DFT results

Bi2PoO4Cl2 (I4/mmm); r²SCAN+rVV10; volume 17 Å³/atom
TaO(PO4) (P4/n); r²SCAN; volume 12 Å³/atom; vs observed: TaO(PO4) (P21/c): volume = 14.08 Å³/atom (diffraction)
CaCuN (P42/mmc); r²SCAN; volume 15 Å³/atom
CeRh₂Ir (P4/mmm); GGA-PBE; volume 17 Å³/atom
Y₂Al₂C₃ (R3̄m); r²SCAN; volume 14 Å³/atom
SrNi₃Zn₂ (P6/mmm); r²SCAN; volume 15 Å³/atom
ThRu₂P₂ (I4/mmm); r²SCAN+rVV10; volume 17 Å³/atom
IrPt₂B₂ (R3̄m); r²SCAN; volume 12 Å³/atom
PbHfSi₂O₈ (Pmma); r²SCAN+rVV10; volume 11 Å³/atom
Ba₂CuFeO₅ (Pmmm); r²SCAN+U; volume 14 Å³/atom
Nb₃WB₄ (Amm2); r²SCAN; volume 11 Å³/atom
KTeO₂F (P1); r²SCAN; volume 19 Å³/atom